Simulation summary

Within r2SCAN+rVV10, SrCaS2 (P4/mmm) is found to have a K0 of 58 GPa.

Within HSE06, Ca2Cu2Se5Th (C2/m) is found to have a calculated smallest direct gap of 1.52 eV.

Cd2Co3O8 (R-3m) was studied in r2SCAN, where its mass density equals 6.20 g/cm³ and its atomization energy per atom equals 4.17 eV atom⁻¹.

MgMnS2 (Pmma) was studied in a test of r2SCAN+rVV10's magnetic order (no splitting calculated), where its average altermagnetic spin splitting (HSE06) equals 0.000 eV.

hafnium tetrafluoride (Pnma) was studied in r2SCAN, where its volume per atom equals 12.4 Å3/atom. Experiment gives HfF4 (C2/c) a volume of 11.89 Å³/atom (diffraction).

F2Ni4O3 (P-3m1) was studied in PBE, where its mass density equals 5.46 g/cm³, its decomposition energy ΔEd (compound minus competing phases) equals 169 meV/atom and its atomization energy per atom equals 4.37 eV atom⁻¹.

Ca(OH)Cl·5H2O (P1) was studied in r2SCAN+D3, where its net magnetization equals 0.00 μB per atom.

Tl2C15F2 (Pm) was studied in r2SCAN+rVV10, where its volume per atom equals 11.8 Å3/atom.

Within HSE06, La2I5Br (Pm) is found to have a calculated smallest direct gap of 3.33 eV.

Mo3V (Fm-3m) was studied in r2SCAN, where its volume per atom equals 15.0 Å3/atom.

EuICl (Pnma) was studied in r2SCAN+rVV10, where its shear modulus μ equals 19 GPa and its tensile modulus equals 49 GPa.

tungsten oxytetrafluoride (I4) was studied in r2SCAN+U+rVV10, where its enthalpy of formation equals -2.70 eV atom⁻¹. In experiments on WOF4 (C2/m), the formation enthalpy is -1500 kJ/mol (alkaline hydrolysis calorimetry).

BiCaK (Pnma) was studied in r2SCAN+rVV10, where its mass density equals 4.29 g/cm³, its decomposition energy ΔEd (compound minus competing phases) equals -70 meV/atom and its atomization energy per atom equals 2.77 eV atom⁻¹.

Within r2SCAN, F6KRh (R-3) is found to have a volume per atom of 14.3 Å3/atom.

Within r2SCAN, BeAl2S4 (Pmn21) is found to have an enthalpy of formation of -1.25 eV atom⁻¹.

Within r2SCAN+U, F5Rb2V (P4/mmm) is found to have a mass density of 3.46 g/cm³ and a decomposition energy ΔEd (compound minus competing phases) of -19 meV/atom.

Na2O8TeTi2 (Pnnm) was studied in r2SCAN+rVV10, where its volume per atom equals 12.7 Å3/atom.

Cl7CoMgW (C2/m) was studied in r2SCAN+U+rVV10 (remark: the magnetic order is undecided), where its net magnetization equals 0.30 μB per atom.

Within r2SCAN+U, Li3Ni2SbO6 (C2/m) is found to have a mass density of 5.26 g/cm³ and a decomposition energy ΔEd (compound minus competing phases) of -28 meV/atom.

Within r2SCAN, Na6O(SO4)S (F-43m) is found to have a mass density of 2.26 g/cm³, a decomposition energy ΔEd (compound minus competing phases) of 76 meV/atom and an atomization energy per atom of 3.64 eV atom⁻¹.

Ba2S6ScTa (P21/c) was studied in PBE, where its volume per atom equals 24.1 Å3/atom.

Within r2SCAN, AuBi2LiSe4 (C2/c) is found to have a volume per atom of 26.4 Å3/atom.

Within PBE, CsH4IF4 (I-4m2) is found to have a mass density of 2.21 g/cm³, a decomposition energy ΔEd (compound minus competing phases) of 13 meV/atom and an atomization energy per atom of 3.15 eV atom⁻¹.

NaYS2 (R-3m) was studied in r2SCAN, where its mass density equals 3.23 g/cm³, its decomposition energy ΔEd (compound minus competing phases) equals -163 meV/atom and its atomization energy per atom equals 4.92 eV atom⁻¹.

AuMnZn (I4mm) was studied in r2SCAN, where its maximum on-site magnetic moment equals 4.18 μB, its net magnetization equals 1.09 T, its abs(P(EF)) equals 20 % and its min(E_non-FM) − EFM equals 56.9 meV per magnetic atom.

Al4C9Nb4Ti2 (R-3m) was studied in r2SCAN, where its K0 equals 240 GPa.

BaTe3Tl4 (I4/mcm) was studied in r2SCAN+rVV10, where its net magnetization equals 0.00 μB per atom.

Within r2SCAN, AlPd4Zn3 (P4/mmm) is found to have an enthalpy of formation of -0.67 eV atom⁻¹.

Within r2SCAN+rVV10, K2FeIO6 (Fm-3m) is found to have a volume per atom of 11.9 Å3/atom.

manganese(II) bromide (Pnnm) was studied in r2SCAN+U, where its mass density equals 4.38 g/cm³. Experimentally, MnBr2 (P-3m1) has a density of 4.38 g/cm³ (given as specific gravity).

potassium hexafluoroprotactinate(V) (Cmme) was studied in r2SCAN+rVV10, where its enthalpy of formation equals -3.91 eV atom⁻¹.

Lu2HfO5 (C2/c) was studied in PBE, where its net magnetization equals 0.00 μB per atom.